First-principles data

Experiment gives GeFe2O4 (Fd-3m) an ordered moment of 4.05 μB (for Fe, the largest amplitude of a modulated moment, at 1.8 K, by neutron diffraction, on a powder).
Task: estimate the PW91 result for GeFe2O4 (Fd-3m).
Answer: N(E) within ~0.4 eV of EF 0.462 states/eV per atom, near-EF spin polarization -99.11 % and largest local magnetic moment (spin contribution) 3.604 μB

Q: What does DFT-PBEsol give for VGaC2 (P3m1)?
A: The volume per atom is 11.9 Å3/atom.

Q: What does DFT-r2SCAN give for SnGe3 (P63mc)?
A: The volume per atom is 25.8 Å3/atom.

Task: estimate the DFT-PBEsol result for Hf4C3N (Cmmm).
Answer: maximum distance from Hf to its first-shell neighbors 2.298 Å

Task: estimate the DFT-PBEsol result for SnGeSi (Imm2).
Answer: volume per atom 25.2 Å3/atom

Task: estimate the DFT-PBE result for Sn2Au3Ag3 (R3m).
Answer: volume per atom 19.8 Å3/atom

Task: estimate the PBE+D3(BJ) result for Al2NP (R3m).
Answer: unit cell dimension a 3.442 Å, lattice parameter c 17.36 Å, crystallographic density Dx 2.767 g/cm^3, average nearest-neighbor distance 2.024 Å, minimum distance from Al to its nearest neighbors 1.899 Å and maximum distance from Al to its first-shell neighbors 2.053 Å

Q: What does PET-OMat-S+D3(BJ) (machine-learned potential) give for In4TeSe2S (P3m1)?
A: The G_VRH is 14.07 GPa, the aggregate Young's modulus Y (VRH) is 36.28 GPa, the elastic stiffness coefficient c11 is 60.83 GPa, the elastic stiffness coefficient c12 is 22.64 GPa, the elastic stiffness coefficient c13 is 14.22 GPa and the elastic stiffness coefficient c33 is 41.08 GPa.

Task: estimate the DFT-PBEsol result for ScGaAlN3 (P3m1).
Answer: static dielectric constant κ 38.2

Q: What does DFT-PBEsol give for ScInN2 (C2/m)?
A: The volume per atom is 11.9 Å3/atom.

Task: estimate the revPBE result for SiO2 (silicon(IV) oxide) (P6322) (remark: doubtful).
Answer: hole eff. mass (directional harmonic avg.) 1.623 mₑ

Q: What does DFT-PBE give for AlGa2InO6 (R3) (remark: without LO-TO splitting)?
A: The highest optical phonon frequency at Γ is 641 cm^-1.

Q: What does PET-MAD-S 1.6+D3(BJ) (machine-learned potential) give for In2YN3 (P-3m1)?
A: The lowest optical-branch frequency at the BZ center (negative for an imaginary mode) is 106.5 cm^-1.

Task: estimate the DFT-r2SCAN result for Ni3Cu4 (I4/mmm) (at 16 GPa).
Answer: magnetic moment 0.13 Bohr magnetons per atom

Task: estimate the PET-OMat-S (machine-learned potential) result for AlGaInAs3 (P3m1).
Answer: volume per atom 25.6 Å3/atom

Task: estimate the DFT-PBEsol result for In4P3As (Cm) ((010) biaxial strain, ε = -1%).
Answer: unit cell dimension a 13.77 Å, lattice parameter b 4.227 Å, lattice parameter c 7.188 Å, crystallographic density Dx 5.056 g/cm^3, average nearest-neighbor distance 2.540 Å and minimum distance from In to its nearest neighbors 2.523 Å

Q: What does DFT-PBEsol give for Al2InAs3 (P3m1) (in the GaAl2As3 lattice)?
A: The compression modulus is 90 GPa.

Task: estimate the DFT-PBEsol result for InGa3P3As (Cm).
Answer: unit cell dimension a 13.10 Å, lattice parameter b 3.956 Å, lattice parameter c 6.876 Å, crystallographic density Dx 4.653 g/cm^3, average nearest-neighbor distance 2.384 Å and conventional-cell β 99.91 deg

Q: What does optB88-vdW give for SnGe3O8 (P2) (uniaxial ε_[001] = +2%, ε⊥ = 0)?
A: The computed direct band gap is 0.836 eV.

Q: What does DFT-PBE give for Ga2AlSbAs2 (P3m1)?
A: The formation enthalpy is -0.27 eV/atom.

Task: estimate the DFT-PBEsol result for ZnCd2MgS4 (P3m1) (P3m1 ordering, 10% unlike pairs).
Answer: formation enthalpy -0.86 eV/atom

Task: estimate the PET-OMAD-S (machine-learned potential) result for M'-YTaO4 (P2/c) (-0.5% uniaxial strain along [010]).
Answer: energy relative to the unstrained structure 0.138 meV atom⁻¹ and longitudinal stress in uniaxial tension (+) or compression (−) -0.756 GPa

Task: estimate the DFT-PBE result for SnVS4 (Cmmm) (P = 2 GPa).
Answer: magnetic moment 0.18 Bohr magnetons per atom

Task: estimate the PET-OMAD-S (machine-learned potential) result for TiTaAl6 (Cmmm) (+1.5% biaxial strain in the (010) plane).
Answer: energy relative to the unstrained structure 5.854 meV atom⁻¹ and average in-plane stress (tensile positive) 3.914 GPa

Q: What does PET-MAD-S 1.6 (machine-learned potential) give for high-temperature Ru2Ge3?
A: The formation enthalpy is -0.32 eV/atom.

Task: estimate the rVV10 result for Ge2As2Te5 (P-3m1) ((0001) biaxial strain, ε = -1.2%).
Answer: volume per atom 28.7 Å3/atom

Q: What does DFT-PBEsol give for Ni2Co2Fe3 (Cm) ((010) biaxial strain, ε = +3%)?
A: The maximum distance from Ni to its first-shell neighbors is 2.856 Å and the out-of-plane strain normal to (010) is -2.268 %.

Q: What does DFT-r2SCAN give for SrAlSn (P-6m2)?
A: The N(E) within ~0.2 eV of EF is 0.359 states/eV per atom and the ⟨vF⟩ is 6.741 10⁵ m/s.

Task: estimate the Stillinger-Weber (force field) result for a two-dimensional crystal of WTe2 (tungsten(IV) telluride) (uniaxial strain εyy = -1.6%, y in-plane and ⊥ shortest lattice vector).
Answer: energy relative to the unstrained structure 2.498 meV atom⁻¹ and 2D uniaxial stress σ (positive in tension) -1.362 N/m

Q: What does rev-vdW-DF2 give for AlB2N3 (Fmm2) (P = 1 GPa)?
A: The electron effective mass is 0.48 mₑ.

Task: estimate the GFN1-xTB (tight binding) result for alpha-trisilicon tetranitride ((0001) biaxial strain, ε = -0.5%) (remark: doubtful).
Answer: hole eff. mass (directional harmonic avg.) 2.514 mₑ

Task: estimate the r²SCAN+rVV10 result for Ge2BiInTe5 (R3m).
Answer: computed Eg 0.00 eV